Q: What does DFT (r2SCAN) give for Mo$_{2}$ScCsO$_{8}$ (space group P$\bar{3}$m1, #164)?
A: The enthalpy of formation is -2.6 eV per atom.

Task: estimate the DFT (PBE) result for the (100) face of AlOs (space group Pm$\bar{3}$m, #221).
Answer: WF 4.1 eV

Task: estimate the DFT (r2SCAN) result for Ru$_{2}$BaP$_{2}$ (space group I4/mmm, #139).
Answer: density ρ 6.69 g/cm³, cohesive energy of the solid 5.36 eV per atom and DOS at E$_{F}$ 0.32 per eV per atom

Task: estimate the r2SCAN+rVV10 result for InSr$_{3}$P$_{3}$ (space group Pnma, #62).
Answer: enthalpy of formation -1.2 eV per atom

Q: What does hybrid DFT (HSE06) give for GaTeI (space group Pnnm, #58)?
A: The computed direct band gap is 2.37 eV.

Q: What does VASP (RPBE) give for the Pt/Rh/Ru(0001) surface?
A: The d-band centre (ε$_{d}$) is -2.22 eV, the lowest second-layer exchange energy is 0.40 eV, the offset of OH above the linear scaling relation is 0.27 eV, the overpotential for ORR is 0.385 V and the hydrogen overvoltage is 0.01 V.

Q: What does HSE06, with the vacuum from r2SCAN+rVV10 give for the (0001) surface of Ca2CdBr6 (space group R-3) (against: CdTe)?
A: The IP_HSE06 is 8.06 eV and the EA (HSE06) is 3.45 eV.

Task: estimate the DFT (r2SCAN) result for CmNiSi$_{3}$ (space group I4mm, #107).
Answer: volume per atom 16 Å^3/atom

Task: estimate the DFT (r2SCAN) result for beta-SrCN2 (space group R-3m).
Answer: computed direct band gap 4.50 eV

Task: estimate the r2SCAN+rVV10 result for BeZnTe$_{2}$ (space group Pmc2$_{1}$, #26).
Answer: net magnetic moment μ 0.0 μB/atom

Task: estimate the HSE06 with PBE spin-orbit shift and PBE potential alignment result for AlIn$_{3}$As$_{2}$Sb$_{2}$ on InAs (ε = +0.8%) with cation-first stacking (remark: positive if it keeps its carrier in the second material).
Answer: VBM offset -0.220 eV and CB offset 0.444 eV

Q: What does DFT (r2SCAN) give for CuCa$_{26}$S$_{27}$ (space group I4/mmm, #139) (remark: the magnetic order is undecided)?
A: The largest atomic magnetic moment is 0.47 μ_B and the J$_{s}$ is 0.01 T.

Q: What does DFT (r2SCAN) give for BiPO$_{4}$ (space group Pbcn, #60)?
A: The enthalpy of formation is -2.1 eV per atom.
In the lab, BiPO4 (monoclinic, P21/c) shows a formation enthalpy of -1173 kJ/mol.

Q: What does r2SCAN+rVV10 give for BiAuPd$_{8}$ (space group P4/m, #83)?
A: The density ρ is 13.25 g/cm³, the energy above the convex hull of competing phases is 4 meV atom⁻¹, the cohesive energy of the solid is 4.34 eV per atom and the DOS at E$_{F}$ is 0.66 per eV per atom.

Task: estimate the r2SCAN+rVV10 result for CdCs$_{2}$S$_{2}$ (space group I4/mmm, #139).
Answer: volume per atom 42 Å^3/atom

Q: What does r2SCAN+rVV10 give for cubic BN?
A: The net magnetic moment μ is 0.0 μB/atom.

Q: What does DFT (r2SCAN) give for SnNa$_{2}$O$_{3}$ (space group C2/c, #15)?
A: The net magnetic moment μ is 0.0 μB/atom.

Q: What does RPBE give for Ir/Rh(111) (ε = −1%)?
A: The d-band centre (ε$_{d}$) is -2.21 eV, the lowest second-layer exchange energy is -0.07 eV and the offset of OH above the linear scaling relation is 0.15 eV.

Q: What does DD-r2SCANH with spin-orbit coupling give for rhombohedral YOF (space group R-3m)?
A: The offset of the lowest direct gap above the band gap computed with DD-r²SCANH is 0.00 eV.

Task: estimate the PET-MAD, by classical dynamics result for NiTlF$_{7}$ (space group P2$_{1}$, #4) (element: F, temperature: 800, vacancies: 0) (remark: an upper limit).
Answer: log10 D*(F) at 800 K (value or upper limit, perfect crystal, universal-potential MD) -7.41 cm²/s and log₁₀ σ$_{ion}$ of F (value or upper limit, 800 K, perfect crystal, uMLIP-MD) -2.26 S/cm

Q: What does r2SCAN+rVV10 give for the (001) face of Zr$_{3}$ThSb (space group I4/mmm, #139)?
A: The surface energy γ is 1.3 J m-2.

Task: estimate the DFT (r2SCAN) result for Pt$_{2}$ScPr$_{2}$ (space group C2/m, #12).
Answer: density ρ 9.57 g/cm³, energy above the convex hull of competing phases 1 meV atom⁻¹ and DOS at E$_{F}$ 0.78 per eV per atom

Task: estimate the DFT (r2SCAN) result for ThRhBC (space group P4/nmm).
Answer: volume per atom 14 Å^3/atom

Task: estimate the DFT (r2SCAN) result for the (011) face of BePtSi (space group Pnma, #62).
Answer: surface energy γ 1.1 J m-2

Q: What does DFT (r2SCAN) give for Ruddlesden-Popper Sr2TiO4 (space group I4/mmm)?
A: The volume per atom is 14 Å^3/atom.
In experiments on it, the volume is 13.58 Å³/atom (diffraction).

Q: What does DFT (r2SCAN) give for Pd$_{2}$BaP$_{2}$ (space group P4/mmm, #123)?
A: The net magnetic moment μ is 0.0 μB/atom.

Q: What does DFT (r2SCAN) give for GaScTeO$_{6}$ (space group P312, #149)?
A: The enthalpy of formation is -2.2 eV per atom.

Q: What does DFT (PBE) give for the (11-20) surface of BaTaSe3 (space group P63/mmc)?
A: The WF is 3.9 eV.

Q: What does DFT (r2SCAN) give for NiGd$_{3}$ (space group Cmcm, #63)?
A: The enthalpy of formation is -0.2 eV per atom.

Q: What does r2SCAN+rVV10 give for CdTl$_{2}$O$_{2}$Cl$_{4}$ (space group Cm, #8)?
A: The volume per atom is 22 Å^3/atom.

Task: estimate the DFT (r2SCAN) result for Pd$_{4}$La$_{3}$ (space group R$\bar{3}$, #148).
Answer: net magnetic moment μ 0.0 μB/atom

Q: What does DFT (r2SCAN) give for the (001) face of InNi$_{2}$La (space group Pmma, #51) (spin polarisation off)?
A: The surface energy γ is 0.7 J m-2.